Calculated properties

GGA-PBEsol predicts that thallium trichlorostannate (R3c, no. 161) has a lattice parameter a of 7.899 angstrom and a unit-cell edge length c of 17.42 angstrom.
r²SCAN predicts that AgGe$_{3}$Sr (I4mm, no. 107) has a lattice parameter a of 4.566 angstrom, a unit-cell edge length c of 10.52 angstrom, a ρ$_{calc}$ of 6.260 g cm⁻³, a mean NN distance of 2.771 angstrom and a shortest interatomic distance of 2.572 angstrom.
r²SCAN predicts that Cu substituting for Sn in L12 Pt3Sn (Pm-3m) (25% Cu) has a lattice parameter a of 3.985 angstrom, a mean distance between the dopant and its 12 nearest neighbours of 2.788 angstrom and a per-atom volume change ΔV/V$_{0}$ of -2.948 %.
GGA-PBEsol predicts that Ni3AgCu2Al8 (Pm) (remark: doubtful: the k-mesh, or the interpolation on it, may be too coarse) has a lattice parameter a of 4.785 angstrom and a unit-cell parameter b of 2.798 angstrom.
GGA-PBEsol gives tungsten-site titanium (Ti$_\text{W}$) in Mn$_{4}$NbW (F-43m, no. 216) (1 of 4 replaced) a lattice parameter a of 6.675 angstrom, a mean distance between the dopant and its 16 nearest neighbours of 2.802 angstrom and a per-atom volume change ΔV/V$_{0}$ of 0.226 %.
r²SCAN gives Au substituting for Cd (site 1 of 2) in CdHg2Te3 (Pm) (1 in 4) a lattice parameter a of 7.969 angstrom, a unit-cell parameter b of 4.614 angstrom, a unit-cell edge length c of 11.38 angstrom, a mean distance between the dopant and its 4 nearest neighbours of 2.728 angstrom and a per-atom volume change ΔV/V$_{0}$ of -1.656 %.
r2SCAN+D3(BJ) predicts that Bi$_{2}$OS$_{2}$ (P4/nmm, no. 129) has a lattice parameter a of 3.946 angstrom, a unit-cell edge length c of 13.90 angstrom, a ρ$_{calc}$ of 7.639 g cm⁻³, a mean NN distance of 2.498 angstrom and an average distance from Bi to its 4 nearest neighbors of 2.537 angstrom. Experiment gives Bi2OS2 (P4/nmm) a = 3.961, c = 13.808 Å (powder XRD).
r²SCAN predicts that Br substituting for S in AuGaS2 (R-3m) (7.14% Br) has a lattice parameter a of 3.622 angstrom, a unit-cell edge length c of 21.68 angstrom, a mean distance between the dopant and its 4 nearest neighbours of 2.687 angstrom and a per-atom volume change ΔV/V$_{0}$ of 1.773 %.